{"compound": "AlCuTi", "space_group": "Imma", "method": "r²SCAN", "density of states within about 0.2 eV of the Fermi level [states/eV per atom]": 0.480, "spin polarisation near the Fermi level [%]": 8.89, "largest spin moment on one atom [μB]": 1.070}
{"compound": "PbAu2ZnGa", "space_group": "P3m1", "method": "r²SCAN", "remark": "doubtful: it relaxed to a cell whose proportions differ from the given one's by over 8%", "density of states within about 0.2 eV of the Fermi level [states/eV per atom]": 0.419}
{"compound": "tungsten diphosphide", "space_group": "Cmc21", "system": "(001) plane strained biaxially by +2%, remaining dimensions unchanged", "method": "MS-B86bl", "density of states within about 0.2 eV of the Fermi level [states/eV per atom]": 0.193, "energy relative to the unstrained cell [meV/atom]": 17.09, "mean in-plane stress, positive in tension [GPa]": 9.031}
{"compound": "SrZnCuGe2", "space_group": "I-4m2", "method": "GGA-PBEsol", "density of states within about 0.2 eV of the Fermi level [states/eV per atom]": 0.234, "shear modulus (Hill average) [GPa]": 45.52, "Young's modulus (Hill average) [GPa]": 113.2, "elastic constant C11 [GPa]": 142.3, "elastic constant C12 [GPa]": 27.67, "elastic constant C13 [GPa]": 47.25}
{"compound": "Ge6SiC", "space_group": "R3m", "system": "uniaxial [0001] strain of -0.5%", "method": "GGA-PBEsol", "density of states within about 0.2 eV of the Fermi level [states/eV per atom]": 0.083, "energy relative to the unstrained cell [meV/atom]": 0.272, "uniaxial stress, positive in tension [GPa]": -0.888}
{"compound": "Al4AsSbBi2", "space_group": "P2/m", "system": "at 2 GPa", "method": "DFT-LDA", "density of states within about 0.2 eV of the Fermi level [states/eV per atom]": 0.425}
{"compound": "niobium gallium carbide", "space_group": "R3m", "method": "HSE", "density of states within about 0.2 eV of the Fermi level [states/eV per atom]": 0.332, "mean Fermi velocity [10⁵ m/s]": 5.727}
{"compound": "InGa3NSb3", "space_group": "P3m1", "method": "r²SCAN", "density of states within about 0.2 eV of the Fermi level [states/eV per atom]": 0.196}
{"compound": "SnCd2SiAs4", "space_group": "I-42m", "system": "uniaxial [100] strain of +3.6%", "method": "DFT-LDA", "density of states within about 0.2 eV of the Fermi level [states/eV per atom]": 0.099, "energy relative to the unstrained cell [meV/atom]": 5.036, "uniaxial stress, positive in tension [GPa]": 1.816}
{"compound": "CuSrGe2", "space_group": "R-3m", "method": "WC", "density of states within about 0.2 eV of the Fermi level [states/eV per atom]": 0.311, "mean Fermi velocity [10⁵ m/s]": 7.495}
{"compound": "GaGe", "space_group": "Cm", "method": "optB88-vdW", "density of states within about 0.2 eV of the Fermi level [states/eV per atom]": 0.244, "mean Fermi velocity [10⁵ m/s]": 9.577}
{"compound": "Ag2AuPt", "space_group": "R3m", "method": "HSEsol", "density of states within about 0.2 eV of the Fermi level [states/eV per atom]": 0.262, "mean Fermi velocity [10⁵ m/s]": 11.83}
{"compound": "MoHfSi2C4", "space_group": "P3m1", "method": "DFT-LDA", "density of states within about 0.2 eV of the Fermi level [states/eV per atom]": 0.378}
{"compound": "Au2TiHf", "space_group": "P4mm", "system": "-0.75% biaxial strain parallel to (001)", "method": "HSE12", "density of states within about 0.2 eV of the Fermi level [states/eV per atom]": 0.354, "mean Fermi velocity [10⁵ m/s]": 6.200, "energy relative to the unstrained cell [meV/atom]": 1.378, "mean in-plane stress, positive in tension [GPa]": -1.663}
{"compound": "GeSi8C", "space_group": "R3m", "method": "GGA-PBEsol", "density of states within about 0.2 eV of the Fermi level [states/eV per atom]": 0.093}
{"compound": "Sn2LaMg", "space_group": "P4/mmm", "method": "optPBE-vdW", "density of states within about 0.2 eV of the Fermi level [states/eV per atom]": 0.585, "shear modulus (Hill average) [GPa]": 27.41, "Young's modulus (Hill average) [GPa]": 69.51, "elastic constant C11 [GPa]": 75.23, "elastic constant C12 [GPa]": 31.88, "elastic constant C13 [GPa]": 35.94}
{"compound": "L12 Ni3Mn", "space_group": "Pm-3m", "system": "uniaxial [001] strain of -1%", "method": "r2SCAN+rVV10", "density of states within about 0.2 eV of the Fermi level [states/eV per atom]": 0.483, "mean Fermi velocity [10⁵ m/s]": 4.670, "spin polarisation near the Fermi level [%]": -25.18, "largest spin moment on one atom [μB]": 3.594, "energy relative to the unstrained cell [meV/atom]": 0.658, "uniaxial stress, positive in tension [GPa]": -1.666, "lab value": "unstrained Ni3Mn (Pm-3m): ordered moment 3.5 μB (for Mn, roughly)"}
{"compound": "Cu4TiAgPt4", "space_group": "Pmmm", "system": "5 GPa", "method": "HSE", "density of states within about 0.2 eV of the Fermi level [states/eV per atom]": 0.306}
{"compound": "bcc wolfram", "system": "uniaxial [110] strain of +0.75%", "method": "MS2", "density of states within about 0.2 eV of the Fermi level [states/eV per atom]": 0.449, "mean Fermi velocity [10⁵ m/s]": 8.141, "Drude plasma energy (mean over directions) [eV]": 7.537, "resistivity times mean free path, ρλ (mean over directions) [10⁻¹⁶ Ω m²]": 8.456, "lab value": "W (Im-3m): product of resistivity and mean free path 10.1 10⁻¹⁶ Ω m² (film, by Fuchs' model, Fuchs-Sondheimer fit of resistivity against thickness); unstrained W (Im-3m): plasma energy 7 eV (infrared surface-wave interferometry)"}
{"compound": "CdZn3Cu2Ru2", "space_group": "Fmmm", "system": "+2% biaxial strain parallel to (001)", "method": "HSE", "density of states within about 0.2 eV of the Fermi level [states/eV per atom]": 0.272, "energy relative to the unstrained cell [meV/atom]": 8.502, "mean in-plane stress, positive in tension [GPa]": 4.593}
{"compound": "aluminium monoselenide", "space_group": "Fm-3m", "method": "r²SCAN", "density of states within about 0.2 eV of the Fermi level [states/eV per atom]": 0.433, "mean Fermi velocity [10⁵ m/s]": 8.692}
{"compound": "LaScGa2", "space_group": "P4/mmm", "system": "+0.5% uniaxial strain along [001]", "method": "mBEEF", "density of states within about 0.2 eV of the Fermi level [states/eV per atom]": 0.598, "mean Fermi velocity [10⁵ m/s]": 3.934, "energy relative to the unstrained cell [meV/atom]": 2.653, "uniaxial stress, positive in tension [GPa]": 1.036}
{"compound": "Al4W", "space_group": "I4/m", "method": "optB88-vdW", "density of states within about 0.2 eV of the Fermi level [states/eV per atom]": 0.509}
{"compound": "AlIrY", "space_group": "P-62m", "method": "GGA-PBEsol", "density of states within about 0.2 eV of the Fermi level [states/eV per atom]": 0.722}
{"compound": "Ru3CN2", "space_group": "Amm2", "system": "lattice parameters set to Ta3CN2 values", "method": "r²SCAN", "density of states within about 0.2 eV of the Fermi level [states/eV per atom]": 0.672}
{"compound": "YRu2GeSi", "space_group": "I4mm", "method": "rMS-RPBEl", "remark": "doubtful: the average over energy may be far from the value at the Fermi level itself, and can even change the other way", "density of states within about 0.2 eV of the Fermi level [states/eV per atom]": 0.505}
{"compound": "ZrHfSe3Te", "space_group": "P3m1", "system": "uniaxial [1-100] strain of -2.25%", "method": "SCAN", "density of states within about 0.2 eV of the Fermi level [states/eV per atom]": 0.164}
{"compound": "SnSi4C3Ge2", "space_group": "Cm", "method": "r²SCAN", "density of states within about 0.2 eV of the Fermi level [states/eV per atom]": 0.089}
{"compound": "CdZnAgTi", "space_group": "P4mm", "system": "lattice parameters set to TiAgZnIn values", "method": "optB86b-vdW", "density of states within about 0.2 eV of the Fermi level [states/eV per atom]": 0.766, "mean Fermi velocity [10⁵ m/s]": 3.844}
{"compound": "WV4Zr", "space_group": "F-43m", "method": "r2SCAN+rVV10", "density of states within about 0.2 eV of the Fermi level [states/eV per atom]": 1.437}
{"compound": "BiCa2Sb2", "space_group": "Immm", "method": "GGA-PBEsol", "density of states within about 0.2 eV of the Fermi level [states/eV per atom]": 0.409, "shear modulus (Hill average) [GPa]": 19.73, "Young's modulus (Hill average) [GPa]": 51.71, "Poisson's ratio (Hill average)": 0.311, "longitudinal speed of sound in a polycrystal [km/s]": 3.456, "transverse speed of sound in a polycrystal [km/s]": 1.811}
{"compound": "Hf3Se2", "space_group": "I4/mmm", "method": "HSE06+D3(BJ)", "density of states within about 0.2 eV of the Fermi level [states/eV per atom]": 0.259, "shear modulus (Hill average) [GPa]": 75.93, "Young's modulus (Hill average) [GPa]": 182.2, "elastic constant C11 [GPa]": 235.3, "elastic constant C12 [GPa]": 114.9, "elastic constant C13 [GPa]": 53.23}